Computed values

Cu3Ge [#187], aluminum substitutional on germanium (Al(Ge)), 1/9 substitution by DFT-PBEsol -> substitution energy E_sub -0.73 eV
Ba2InBi [#38] by revPBE (remark: doubtful: it includes the strain energy of another functional's geometry) -> formation enthalpy -0.65 eV atom⁻¹
WSSe [#160], two-dimensional structure, 2 layers thick by PBE+D3(BJ) -> calculated VBM–CBM gap 1.06 eV [expt.: WSSe (R3m): optical gap = 1.77 eV (film, 1 layer, 295 K, micro-photoluminescence peak)]
LaNi2P2 [I4/mmm], (100) surface, 4.0 Å film by DFT-PBE -> E_vac − EF 3.48 eV
hcp Cu [#194], (0001) slab, 6.4 Å thick layer by revPBE (remark: doubtful: it includes the strain energy of another functional's geometry) -> surface energy per unit area 1.06 J m-2 [expt.: Cu (Fm-3m): mean surface energy = 1.65 J/m²]
MgZn2O3 [#156], neutral zinc on the magnesium site (Zn(Mg)) (site 1 of 2), vs. pure elements, 36 atoms/cell by DFT-PBEsol -> E_form 2.36 eV
ZrTiN2 [#187] by DFT-PBEsol (remark: doubtful) -> average Fermi velocity 4.463 10⁵ m/s
InYSc2N4 [#25], neutral nitrogen vacancy (V(N)) (site 2 of 4), vs. pure elements, 32 atoms/cell by PET-OMat-S (machine-learned potential) -> E_form 1.98 eV